{"compound": "Al3Cu", "space_group": "I4/mmm, No. 139", "method": "EAM (force field)", "average volume per atom [Å³ per atom]": 15.6}
{"compound": "Al2RhTi", "space_group": "P3m1, No. 156", "system": "at the lattice parameters of TiAgAl2", "method": "PBEsol", "calculated band gap [eV]": 0.00}
{"compound": "N2NbV", "space_group": "P-6m2, No. 187", "method": "PBEsol", "ΔEf [eV per atom]": -1.32}
{"compound": "ScIn2AlN4", "space_group": "Cmmm", "method": "LDA", "GH [GPa]": 123.8, "polycrystalline Young's modulus (Hill) [GPa]": 312.1, "Poisson's ratio (Voigt–Reuss–Hill average)": 0.260, "longitudinal acoustic velocity (polycrystalline average) [km s⁻¹]": 7.504, "isotropic aggregate VS [km s⁻¹]": 4.272}
{"compound": "carbon", "space_group": "R-3m, No. 166", "system": "2 GPa", "method": "LDA", "average volume per atom [Å³ per atom]": 8.5, "experimental value": "C (Fd-3m) at ambient pressure: volume = 5.67 Å³/atom (diffraction)"}
{"compound": "CdZnTe2", "space_group": "R3m", "method": "PBE", "harmonic average of the effective mass of holes over crystal directions [m_e]": 0.153}
{"compound": "Ta3HfC4", "space_group": "P4/mmm", "method": "r²SCAN", "density of states within about 0.2 eV of the Fermi energy [states/eV per atom]": 0.295, "GH [GPa]": 223.0, "polycrystalline Young's modulus (Hill) [GPa]": 541.1, "single-crystal elastic constant C11 [GPa]": 595.2, "single-crystal elastic constant C12 [GPa]": 211.1, "single-crystal elastic constant C13 [GPa]": 139.8}
{"compound": "titanium(II) hydride", "space_group": "I4/mmm, No. 139", "system": "at the lattice parameters of ZrH2", "method": "PBEsol", "average distance from each atom to its closest neighbor [Å]": 2.065, "mean distance between the titanium site and the 8 closest atoms [Å]": 2.065}
{"compound": "GaN3Sc2", "space_group": "I4/mmm, No. 139", "method": "PBEsol", "single-crystal elastic constant C33 [GPa]": 369.9, "single-crystal elastic constant C44 [GPa]": 155.7, "Poisson's ratio (Voigt–Reuss–Hill average)": 0.220, "longitudinal acoustic velocity (polycrystalline average) [km s⁻¹]": 8.801, "isotropic aggregate VS [km s⁻¹]": 5.275, "θD from elastic constants [K]": 789.4}
{"compound": "InNaSe2", "space_group": "R-3m, No. 166", "method": "PBEsol", "GH [GPa]": 25.40, "polycrystalline Young's modulus (Hill) [GPa]": 63.48, "single-crystal elastic constant C11 [GPa]": 89.00, "single-crystal elastic constant C12 [GPa]": 29.84, "single-crystal elastic constant C13 [GPa]": 22.39}
{"compound": "AgMgPdSn", "space_group": "F-43m, No. 216", "method": "optB88-vdW", "average volume per atom [Å³ per atom]": 18.5}
{"compound": "CaP2Ru2", "space_group": "I4/mmm, No. 139", "system": "at the lattice parameters of LaRu2P2", "method": "PBEsol", "resistivity ρ at 300 K [micro-ohm cm]": 53.1}